DFT-PBE run on Li2HfWS6 (R3, rhombohedral) finished: formation energy = -0.9 eV/atom
DFT-PBE run on stishovite (SiO2) (P42/mnm) finished: shear modulus (Hill average) = 201.6 GPa, Young's modulus (Hill average) = 484.3 GPa, elastic constant C11 = 391.5 GPa, elastic constant C12 = 164.4 GPa, elastic constant C13 = 176.3 GPa; vs experiment: shear modulus 220 GPa (stishovite, 298 K, Voigt-Reuss-Hill average), Young's modulus 536.16 GPa (stishovite, 298 K, isotropic aggregate average from single-crystal elastic constants), C11 453 GPa (stishovite (rutile structure), 298 K), C12 211 GPa (stishovite (rutile structure), 298 K), C13 192 GPa (single crystal, Brillouin scattering)
DFT-PBEsol run on SnCO4 (Cc) finished: density = 4.493 g/cm³, mean distance to the nearest neighbour = 1.488 Å, lattice constant a = 7.970 Å, lattice constant b = 4.921 Å, lattice constant c = 7.729 Å, β of the conventional cell = 108.3 °
SevenNet-0 (machine-learned potential) run on BaSrSnTiO6 (Pmmm, orthorhombic) finished: volume = 13 Å³/atom
DFT (LDA) run on BaCaSn2O6 (Fm-3m, cubic) (remark: doubtful) finished: hole mass (harmonic mean over directions) = 0.955 m_e
DFT-HSE06 run on Cs2Ag2TiTe4 (P42/mcm) finished: calculated band gap = 1.5 eV
DFT (LDA) run on Al2S2Te (I41md), on the lattice of Ga2S2Te (remark: doubtful) finished: mean electron effective mass = 0.80 m_e
r2SCAN+D3(BJ) run on In5GaAsBi5 (Pmm2) finished: calculated band gap = 0.0 eV
DFT-r2SCAN run on AgReO4 (I41/a), +3.6% biaxial strain in the (100) plane finished: lattice constant c = 11.96 Å, density = 6.920 g/cm³, mean distance to the nearest neighbour = 1.880 Å, shortest distance from Ag to its first shell of neighbours = 2.529 Å, longest distance from Ag to its first shell of neighbours = 2.695 Å, strain normal to the (100) plane = -3.665 %; vs experiment: unstrained AgReO4 (I41/a): density 7.05 g/cm³ (298 K); unstrained AgReO4 (scheelite, I41/a): a = 5.378, c = 11.805 Å
DFT (LDA) run on Sn2Pb4C3Ge3 (P3m1) finished: volume = 23 Å³/atom
r2SCAN+rVV10 run on NbWTe4, 2D sheet finished: work function = 5.1 eV
revTPSS run on Al2CS (P3m1, trigonal) finished: mean electron effective mass = 0.37 m_e